Calculated properties

Task: estimate the hybrid DFT (HSE06) result for CrVO4-type gallium orthophosphate in Cmcm, orthorhombic.
Answer: calculated band gap 5.3 eV
In the lab, GaPO4 (P3121) shows a band gap of 7.1 eV.

Task: estimate the DFT (r2SCAN) result for YCdGaGe in P-3m1, trigonal.
Answer: volume 22 Å³/atom

Task: estimate the a learned potential, on slabs that it relaxed and DFT didn't result for CaF2 in P-62m.
Answer: mean surface energy of the equilibrium shape, from slabs that a learned potential relaxed and DFT didn't 0.75 J/m², share of the equilibrium shape on its main form of face, from slabs that a learned potential relaxed and DFT didn't 49 %, flatness of the equilibrium shape, from slabs that a learned potential relaxed and DFT didn't 1, elongation of the equilibrium shape, from slabs that a learned potential relaxed and DFT didn't 1.11 and sphericity of the equilibrium shape, from slabs that a learned potential relaxed and DFT didn't 0.94

Task: estimate the r²SCAN+U result for La<sub>3</sub>Bi<sub>5</sub>O<sub>12</sub> in I2<sub>1</sub>3, cubic.
Answer: bulk modulus 93 GPa

Q: What does DFT (r2SCAN) give for Ag3RhF6 in C2/m?
A: The volume is 14 Å³/atom.

Q: What does DFT (r2SCAN) give for Ga<sub>2</sub>Si<sub>2</sub>O<sub>7</sub> in P2<sub>1</sub>/c, monoclinic?
A: The shear modulus is 71 GPa and the Young's modulus is 181 GPa.

Q: What does r²SCAN+rVV10 give for SrCaGe in Pnma, orthorhombic?
A: The volume is 30 Å³/atom.
Experimentally, it has a volume of 30.77 Å³/atom (diffraction).

Q: What does DFT (r2SCAN) give for pyrochlore bismuth zirconate?
A: The density is 7.67 g/cm³, the energy above competing phases is 75 meV/atom and the cohesive energy is 5.81 eV/atom.

Task: estimate the hybrid DFT (HSE06) result for GdRuO<sub>4</sub> in C2/c, monoclinic.
Answer: calculated band gap 2.2 eV

Task: estimate the HSE06 with spin-orbit coupling where it matters, at 300 K result for Bi<sub>2</sub>CdO<sub>4</sub> in I4/mmm, tetragonal.
Answer: density-of-states mass of the electrons in HSE06 0.36 mₑ

Q: What does hybrid DFT (HSE06) give for K<sub>6</sub>O(SO<sub>4</sub>)<sub>2</sub> in Fm-3m, cubic?
A: The calculated band gap is 3.8 eV.

Q: What does DFT (r2SCAN) give for a Zr<sub>3</sub>Ta<sub>2</sub>N<sub>4</sub>(10-11) slab in P6<sub>3</sub>/mmc, hexagonal?
A: The surface energy is 2.3 J/m2.

Task: estimate the DFT (r2SCAN) result for Hf<sub>6</sub>Zr<sub>8</sub>N<sub>19</sub> in C2/m, monoclinic.
Answer: formation energy -1.8 eV/atom

Task: estimate the DFT (r2SCAN) result for NaV<sub>6</sub>O<sub>15</sub> in P-1, triclinic (remark: the magnetic order is undecided).
Answer: largest atomic moment 0.19 μB, magnetisation 0.04 T, size of the spin polarisation at Fermi level 100 % and lead of parallel spins over the best other order 0.0 meV per magnetic atom

Q: What does DFT (r2SCAN) give for K<sub>3</sub>Ca<sub>12</sub>Bi<sub>4</sub>Se<sub>3</sub>Br<sub>9</sub> in Pm-3n, cubic?
A: The calculated band gap is 1.9 eV.

Q: What does r²SCAN+rVV10 give for Ba<sub>3</sub>TaF<sub>11</sub> in Cmc2<sub>1</sub>, orthorhombic?
A: The calculated band gap is 5.3 eV.

Q: What does hybrid DFT (HSE06) give for Ba<sub>12</sub>H<sub>5</sub>I<sub>12</sub>F<sub>7</sub> in P222, orthorhombic?
A: The net magnetic moment is 0.0 μB/atom.

Q: What does DFT (r2SCAN) give for a HfZr<sub>4</sub>N<sub>6</sub>(025) slab in Cmcm, orthorhombic?
A: The surface energy is 1.8 J/m2.

Task: estimate the DFT (r2SCAN) result for CaNiGa in P6<sub>3</sub>/mmc, hexagonal.
Answer: net magnetic moment 0.0 μB/atom

Task: estimate the hybrid DFT (HSE06) result for Li11CuMo6O24 in P1.
Answer: calculated band gap 3.6 eV

Task: estimate the DFT (r2SCAN) result for Nb<sub>6</sub>Si<sub>7</sub>As<sub>5</sub> in P4mm, tetragonal.
Answer: bulk modulus 161 GPa

Q: What does r²SCAN+rVV10 give for a CdGa<sub>2</sub>SiP<sub>4</sub>(110) slab in Pmn2<sub>1</sub>, orthorhombic?
A: The ionization energy is 5.5 eV.

Task: estimate the DFT (r2SCAN) result for TiWC<sub>2</sub> in P6<sub>3</sub>/mmc, hexagonal.
Answer: shear modulus 233 GPa and Young's modulus 566 GPa

Q: What does DFT (r2SCAN) give for Y<sub>2</sub>Zr<sub>2</sub>N<sub>3</sub> in R-3m, rhombohedral?
A: The largest atomic moment is 0.09 μB, the magnetisation is 0.00 T, the size of the spin polarisation at Fermi level is 0.00 % and the lead of parallel spins over the best other order is -11 meV per magnetic atom.

Task: estimate the DFT (r2SCAN) result for Li<sub>2</sub>Ni<sub>31</sub>O<sub>32</sub> in R-3m, rhombohedral.
Answer: density 6.68 g/cm³, energy above competing phases 25 meV/atom and cohesive energy 4.85 eV/atom

Q: What does DFT (r2SCAN) give for a neutral vacancy on the nitrogen sublattice in Sr<sub>3</sub>B<sub>2</sub>N<sub>4</sub> in Pm-3m, cubic (μ_N at the N-rich limit)?
A: The formation energy is 3.5 eV.

Task: estimate the r²SCAN+rVV10 result for Tl<sub>4</sub>TiS<sub>4</sub> in P-1, triclinic.
Answer: calculated least direct gap 2.25 eV

Q: What does r²SCAN+rVV10 give for Ta<sub>8</sub>W in I4/mmm, tetragonal?
A: The volume is 18 Å³/atom.

Q: What does DFT (r2SCAN) give for Ag7Au11In2 in R-3m?
A: The volume is 18 Å³/atom.

Task: estimate the DFT (r2SCAN) result for La<sub>2</sub>CdAsP<sub>3</sub> in P2<sub>1</sub>, monoclinic.
Answer: volume 24 Å³/atom

Task: estimate the DFT (r2SCAN) result for Ce<sub>2</sub>Y<sub>2</sub>UO<sub>10</sub> in R-3m, rhombohedral.
Answer: net magnetic moment 0.0 μB/atom

Q: What does DFT (r2SCAN) give for ZnTiTeO6 in P312?
A: The electronic permittivity by r2SCAN is 4.71.